osmium (No. 194), +0.75% equibiaxial strain in (0001); DFT (PBEsol); average volume per atom 14.1 Å^3/atom [experiment: unstrained Os (P63/mmc): volume = 13.98 Å³/atom (diffraction)]
CdHgSSe (P3m1), +1% biaxial strain in the (0001) plane; Stillinger-Weber (force field); average volume per atom 26.8 Å^3/atom
TaNb2Sb3 (No. 8); DFT (PBE); average volume per atom 21.4 Å^3/atom
VNi5Co4 (No. 123); DFT (PBEsol); average volume per atom 10.8 Å^3/atom
NiMn (No. 38); SevenNet-l3i5 (machine-learned potential); average volume per atom 10.8 Å^3/atom [experiment: NiMn (P4/mmm): volume = 11.89 Å³/atom (diffraction)]
hcp cadmium (No. 194); r²SCAN+D3(BJ); average volume per atom 21.2 Å^3/atom [experiment: volume = 21.59 Å³/atom (diffraction)]
LiScAs2O7 (No. 5); PET-OMat-S (machine-learned potential); average volume per atom 13.0 Å^3/atom
ordered Ga1.5Al0.5O3 (No. 8), under uniaxial strain of +1% in the [010] direction; DFT (PBEsol); average volume per atom 10.3 Å^3/atom
face-centered cubic titanium; MEAM (force field); average volume per atom 17.7 Å^3/atom [experiment: Ti (P63/mmc): volume = 17.66 Å³/atom (diffraction)]
ScAuSi (No. 187), -1.5% equibiaxial strain in (0001); PET-MAD-S 1.6 (machine-learned potential); average volume per atom 17.4 Å^3/atom [experiment: unstrained ScAuSi (P-6m2): volume = 17.42 Å³/atom (diffraction)]
Al4SbP3 (P-43m); DFT (PBEsol); average volume per atom 22.5 Å^3/atom
platinum (No. 225); revPBE; average volume per atom 15.8 Å^3/atom [experiment: volume = 15.09 Å³/atom (diffraction)]
Mo6NiS8 (R-3), at 12 GPa; DFT (PBEsol); average volume per atom 15.3 Å^3/atom
Bi3SbTe6 (No. 6), +4.5% equibiaxial strain in (001); GFN1-xTB (tight binding); average volume per atom 30.9 Å^3/atom
ordered TiSi0.625Ge0.375 (No. 12), -2% equibiaxial strain in (100); MACE-MPA-0 (machine-learned potential); average volume per atom 15.1 Å^3/atom
LaIrSi3 (No. 107), -2% equibiaxial strain in (001); DFT (LDA); average volume per atom 17.2 Å^3/atom [experiment: unstrained LaIrSi3 (I4mm): volume = 17.99 Å³/atom (diffraction)]